Simulation summary

| Compound | Space group | Case | Method | Result | experimental value |
|---|---|---|---|---|---|
| LaTaN2O | P3_221 | - | WC | theoretical direct gap E_g,dir 1.436 eV | LaTaN2O (alloy, Imma): band gap 2.0 eV (optical measurement) |
| Ag2MgGeS4 | I-42m | - | hybrid DFT (HSE06) | theoretical direct gap E_g,dir 2.368 eV; harmonic mean of the directional hole effective masses 2.512 m₀ | - |
| Te2Se | R3m | at 1 GPa | HSE06+D3 | theoretical direct gap E_g,dir 0.978 eV | - |
| NaAs3O4I2 | Amm2 | - | DFT (r2SCAN) | theoretical direct gap E_g,dir 1.183 eV | - |